Simulation summary

DFT (PBE) run on FeCuSi2 [Pmn21], at 6 GPa finished: near-Fermi-level density of states (DOS, window half-width ≈ 0.2 eV) = 0.563 states/eV per atom
vdW-DF2 run on tetragonal SrMoO₄, uniaxial strain ε = +3% along [001] finished: calculated Eg^dir = 3.582 eV
DFT (PBE) run on TiAl [No. 187] finished: incompressibility = 106 GPa; vs measured: TiAl (γ, P4/mmm): bulk modulus 110 GPa (298 K)
r2SCAN meta-GGA run on MnTe [P63/mmc] finished: Voigt–Reuss–Hill shear modulus = 24.95 GPa, E_VRH = 64.66 GPa, largest atomic spin magnetic moment = 4.298 μ_B, ν_VRH = 0.295, vL (polycrystal) = 3.726 km/s; vs measured: ordered moment 4.62 μB (for Mn, at 2 K, by neutron diffraction, on a single crystal); MnTe (F-43m): Young's modulus 34 GPa (film, nanoindentation on the); MnTe (hexagonal, P63/mmc): longitudinal speed of sound 3.42 km/s (82 K, in 40 kOe magnetic field)
DFT (PBEsol) run on ZrMoN2 [P-6m2], -1% biaxial strain in the (0001) plane finished: V/N = 10.6 Å3/atom
r2SCAN meta-GGA run on MgCu4Sn [F-43m], +1% uniaxial strain along [110] finished: V/N = 14.3 Å3/atom
DFT (PBEsol) run on AlI3, sheet, +3% biaxial strain in its plane finished: valence band maximum below the vacuum level = 6.41 eV
PBE0@PBE run on Ga₆PAs₅ [No. 156], (101̄0)-plane biaxial strain: -2.4% finished: calculated energy gap = 1.79 eV
optB88-vdW run on Cr₂PtSe₂Te₄ [No. 156], (0001)-plane biaxial strain: +3% finished: magnetic moment = 0.59 Bohr magnetons per atom
DFT (PBEsol) run on ordered Hf₀.₅Zr₀.₅N [No. 164] finished: near-Fermi-level density of states (DOS, window half-width ≈ 0.2 eV) = 0.372 states/eV per atom, avg. Fermi velocity vF = 4.509 10⁵ m/s
PET-MAD-S 1.6 (machine-learned potential) run on β-GaAlO₃, (010)-plane biaxial strain: -1.2% finished: V/N = 9.7 Å3/atom
DFT (PBEsol) run on Pb₂InNbO₆ [No. 123] finished: calculated energy gap = 0.74 eV
HSE06@PBE run on MoSn2 [P6222] (remark: doubtful: the step to a band edge, which was taken from another method's bands, may not hold here) finished: calculated Eg^dir = 0.760 eV
HSE06@PBE run on HfSn₂S₆ [No. 12] finished: calculated energy gap = 1.37 eV
DFT (PBEsol) run on ordered In₀.₅Sc₀.₅N [No. 156] finished: C33 = 157.6 GPa, C44 = 48.32 GPa
AM05 run on SrCaSn₂O₆ [No. 225] (remark: doubtful: it includes the strain energy of another functional's geometry) finished: E_f = -2.12 eV/atom
DFT-LDA run on 3R-MoS2 [R3m], +1.6% uniaxial strain along [11-20] (remark: doubtful) finished: me* = 0.63 m_e; vs measured: MoS2 (P63/mmc): electron mass 0.85 m_e (approximate, electron-doped surface layer, density of order 1e13 cm-2, ARPES)
DFT (PBEsol) run on HfMoO₅ [No. 31], at p = 4 GPa (remark: doubtful) finished: hole effective mass (harmonic mean over directions) = 3.275 m_e
PET-OMAD-S (machine-learned potential) run on WMoO6, sheet, -2.4% biaxial strain in its plane finished: strain energy Es = 18.48 meV atom⁻¹, average in-plane stress (tensile positive) = -7.070 N/m
DFT (PBEsol) run on TiRu [No. 221], lattice fixed to that of VRu finished: near-Fermi-level density of states (DOS, window half-width ≈ 0.2 eV) = 0.260 states/eV per atom, avg. Fermi velocity vF = 7.511 10⁵ m/s, directionally averaged bare plasma frequency = 5.552 eV, ρ × λ (directional average) = 12.55 10⁻¹⁶ Ω m²
GW (G0W0 from PBE) run on La2ScAlO6 [P4/mmm] finished: calculated energy gap = 4.00 eV
DFT (PBEsol) run on Sc₃P₂ [No. 83] finished: near-Fermi-level density of states (DOS, window half-width ≈ 0.4 eV) = 0.844 states/eV per atom
DFT (PBEsol) run on AlGa₅Se₆, nanosheet, ε_biax = +0.75% in plane finished: calculated energy gap = 1.70 eV
MEAM (force field) run on FePd [No. 166], (101̄0)-plane biaxial strain: -2% finished: V/N = 13.4 Å3/atom
DFT (PBE) run on ScInO₃ [No. 161] finished: E_f = -2.50 eV/atom
DFT (PBE) run on NbOsO4 [Cmmm] finished: V/N = 11.4 Å3/atom
r2SCAN meta-GGA run on GeAs₂S₂Te₂ [No. 119] finished: V/N = 24.6 Å3/atom
MS2 run on In2Se3, sheet finished: EA = 5.74 eV
DFT-LDA run on Cu₂OSe [No. 115], sheared by +6.75% between the [100] and [001] axes finished: near-Fermi-level density of states (DOS, window half-width ≈ 0.2 eV) = 0.439 states/eV per atom, avg. Fermi velocity vF = 4.576 10⁵ m/s
DFT-LDA run on Ca₂CdGeO₅ [No. 25], sheared by +1.5% between the [100] and [001] axes finished: strain energy Es = 0.080 meV atom⁻¹, σ_shear = 0.098 GPa
rSCAN run on Cs3TaNb2O9 [Cm], on the lattice of Rb3TaNb2O9 finished: calculated energy gap = 2.45 eV
PET-OMAD-S (machine-learned potential) run on Sn₄ZnS₅ [No. 139] finished: C11 = 76.72 GPa, C12 = 48.29 GPa, C13 = 16.80 GPa, C33 = 64.75 GPa, C44 = -15.36 GPa